First-principles data

1. ordered GeS0.25Se0.75 [Pm]: PBE theoretical bandgap 0.76 eV; vs measured: GeS0.25Se0.75 (alloy, Pnma): band gap = 1.27 eV (nanostructure, diffuse reflectance)
2. InGaAl2O6 [R3], +3% uniaxial strain along [11-20]: PBEsol theoretical bandgap 2.87 eV
3. Ba2NbO6Sc [Pmm2], ε_biax = +2.4% in the (010) plane: GW (G0W0@PBE) theoretical bandgap 3.03 eV
4. Co3Li2NiO8 [R3m]: PBE theoretical bandgap 0.00 eV
5. Se6SnVZr [P3m1]: rev-vdW-DF2 theoretical bandgap 0.00 eV
6. KO6ScSn2 [P4/mmm]: r²SCAN theoretical bandgap 2.17 eV
7. Hf2OSi [R-3m]: PBEsol theoretical bandgap 0.00 eV
8. As3Ga2In4P3 [Cm], ε_biax = -1.5% in the (001) plane: optB86b-vdW theoretical bandgap 0.27 eV
9. Cs2Te3 [Cmc2_1], sheared by +0.75% between the [100] and [010] axes: HSE06@PBE theoretical bandgap 1.09 eV
10. Ba2BiO6Sb [R-3], ε_biax = +1.6% in the (10-10) plane, all other strains zero: SCAN theoretical bandgap 1.98 eV
11. monoclinic HfO2 [P21/c], -0.5% biaxial strain in the (100) plane: PBE theoretical bandgap 3.96 eV; vs measured: unstrained HfO2 (monoclinic, P21/c): band gap = 6.0 eV (approximate)
12. Co7CuTa4 [C2/m], ε_biax = +1% in the (100) plane, all other strains zero: PBEsol theoretical bandgap 0.00 eV